Computed values

Crystal & Symmetry & Functional & Largest spin moment within a sphere [μB] & measured \\
\hline
ZnNiF4 & P-1 & r2SCAN+U & 1.73 & - \\
monoclinic CuCrO2 & C2/m & r2SCAN+U & 2.44 & CuCrO2 (R-3m): ordered moment = 2.8 μB (for Cr, give or take 0.2, the largest moment of an elliptical helix, at 5 K, by neutron diffraction, on a single crystal) \\